Calculated properties

monoclinic GaInSb2 (space group P2/m) (on the lattice of InAuSb2) was studied in PBEsol+D3 (remark: doubtful), where its Fermi velocity averaged over the Fermi surface equals 8.574 10⁵ m/s.

Within RPA@r²SCAN, NaCl-type gallium(III) phosphide is found to have a formation energy of -0.04 eV per atom. Experiment gives GaP (sphalerite, F-43m) a formation enthalpy of -24.4 kcal/mol (298 K, dissociation pressure).

Within r²SCAN+D3(BJ), monoclinic V3NbO10 (space group Pm) is found to have a formation energy of -2.54 eV per atom.

wurtzite-stannite Cu2MgSiS4 (+0.5% biaxial strain in the (001) plane) was studied in DFT (LDA), where its calculated Eg (direct) equals 1.648 eV. As measured, unstrained Cu2MgSiS4 (Pmn21) has a band gap of 3.2 eV (powder, UV/Vis/NIR diffuse reflectance).